Simulation summary

Q: What does DFT (PBEsol) give for Ge2STe [R3m, rhombohedral] (+1.5% biaxial strain in (0001), no Poisson relaxation)?
A: The calculated minimum vertical band gap is 0.387 eV.

Task: estimate the HSE06+D3(BJ) result for C24H12B2N4S4 [P-1].
Answer: calculated minimum vertical band gap 1.313 eV

Task: estimate the WC result for the strontium bismuth niobium oxide Sr2BiNbO6 [C2/m, monoclinic].
Answer: calculated minimum vertical band gap 2.081 eV

Task: estimate the HSE06 hybrid DFT result for the magnesium lead tin sulfide MgPb2SnS4 [C2/m, monoclinic].
Answer: calculated minimum vertical band gap 1.123 eV

Q: What does evGW0@r²SCAN give for the scandium bismuth oxide ScBiO4 [Cmmm, orthorhombic] (+1% biaxial strain in (010), no Poisson relaxation)?
A: The calculated minimum vertical band gap is 1.835 eV and the 50th-percentile optical transition energy is 8.026 eV.

Q: What does PBEsol+D3(BJ) give for greenockite (CdS) (ε_[1-100] = +1%, uniaxial)?
A: The calculated minimum vertical band gap is 0.943 eV.
In experiments on unstrained CdS (P63mc), the band gap is 2.41 eV.

Task: estimate the HSE06+D3 result for C6H3F3 [C2/c, monoclinic].
Answer: calculated minimum vertical band gap 5.776 eV

Q: What does DD-RSH-CAM give for ilmenite-type ZnGeO3 [R-3] (+2.25% shear strain between [0001] and [1-100])?
A: The calculated minimum vertical band gap is 6.030 eV.

Q: What does HSE06+D3 give for RuN3O3Cl [P6_3mc, hexagonal]?
A: The calculated minimum vertical band gap is 2.326 eV and the hole effective mass mh* harmonically averaged over directions is 2.109 m_e.

Q: What does GW (G0W0 from r²SCAN) give for the gold zinc iodide AuZnI3 [C2/m, monoclinic] (at the lattice parameters of InZnI3) (remark: doubtful: a control may not isolate what it is meant to, or may not be quite as described)?
A: The calculated minimum vertical band gap is 4.076 eV and the 50th-percentile optical transition energy is 7.905 eV.

Q: What does HSE06+D3(BJ) give for C2N2O6S2 [C2/c, monoclinic] (P = 6 GPa)?
A: The calculated minimum vertical band gap is 5.286 eV.

Task: estimate the WC result for TlInO2 [Ima2].
Answer: calculated minimum vertical band gap 1.973 eV

Q: What does GW (G0W0 from PBEsol) give for Ba3Sc4O9 [R-3]?
A: The calculated minimum vertical band gap is 5.544 eV.

Task: estimate the HSE06 hybrid DFT result for orthorhombic GeSe (P = 2 GPa).
Answer: calculated minimum vertical band gap 1.314 eV
In experiments on GeSe (orthorhombic layered, Pnma) at ambient pressure, the smallest direct gap is 1.21 eV (300 K, photoreflectance).

Task: estimate the evGW@r²SCAN result for InGaAl8As4P6 [Pm, monoclinic] (biaxial ε∥ = -0.75%, (001) plane).
Answer: calculated minimum vertical band gap 2.038 eV

Task: estimate the GW (G0W0 from HSE06) result for In2Ge2O7 [C2/m] (at 9 GPa).
Answer: calculated minimum vertical band gap 5.186 eV
Experiment gives In2Ge2O7 (C2/m) at ambient pressure a band gap of 4.43 eV.

Task: estimate the N12-SX result for TlPbBr3 [Pm-3m].
Answer: calculated minimum vertical band gap 2.260 eV

Task: estimate the mTASK result for Y2Si2O7 [Fd-3m, cubic] (ε_[110] = -0.5%, uniaxial).
Answer: calculated minimum vertical band gap 6.998 eV

Q: What does GLLB-SC give for GeH8 [I-4m2, tetragonal] (P = 1 GPa)?
A: The calculated minimum vertical band gap is 10.53 eV.

Q: What does HSE06 hybrid DFT give for open-framework Si (Si24) (shear strain of +1.12% between the [010] and [100] directions)?
A: The calculated minimum vertical band gap is 1.121 eV, the strain energy per atom is 0.460 meV/atom and the τ is 0.609 GPa.
Experimentally, unstrained Si (Cmcm) has a smallest direct gap of 1.51 eV (single crystal, optical absorption).

Task: estimate the PBE0@PBE result for the yttrium hafnium zirconium oxide Y4HfZr3O14 [R-3m, rhombohedral].
Answer: calculated minimum vertical band gap 5.444 eV

Q: What does HSE06+D3(BJ) give for Sc3SbSTe5 [R3m, rhombohedral]?
A: The calculated minimum vertical band gap is 1.200 eV.

Task: estimate the PBE0 result for Rb2SrCaAsP [Pm, monoclinic].
Answer: calculated minimum vertical band gap 2.638 eV

Q: What does HSE03 give for CsCN5O2 [Cc, monoclinic] (at the lattice parameters of RbCN5O2)?
A: The calculated minimum vertical band gap is 4.165 eV.

Q: What does HSE06 hybrid DFT give for C3H9Br2IS [C2/c, monoclinic]?
A: The calculated minimum vertical band gap is 3.569 eV.

Q: What does DFT (PBEsol) give for HgMgSeTe [Pmn21]?
A: The calculated minimum vertical band gap is 0.368 eV.

Task: estimate the DFT (PBEsol) result for Li4CdN2 [C2/m] (+2.4% biaxial strain in the (0001) plane, other dimensions held).
Answer: calculated minimum vertical band gap 1.482 eV

Task: estimate the HSE06 hybrid DFT result for Cu2GaAsSe4 [I-4].
Answer: calculated minimum vertical band gap 1.477 eV and 50th-percentile optical transition energy 3.993 eV

Task: estimate the SOGGA11-X result for SrSnSb2O8 [C2/m, monoclinic].
Answer: calculated minimum vertical band gap 5.397 eV

Q: What does rMS-RPBEl give for the indium vanadium oxide InVO4 [I4_1/a, tetragonal] (shear strain of +3% between the [100] and [001] directions)?
A: The calculated minimum vertical band gap is 2.100 eV.

Task: estimate the DFT (PBEsol) result for HgPbF6 [R-3] (on the lattice of HgCrF6).
Answer: calculated minimum vertical band gap 1.265 eV

Task: estimate the WC result for the strontium selenide SrSe2 [Pnnm, orthorhombic].
Answer: calculated minimum vertical band gap 1.481 eV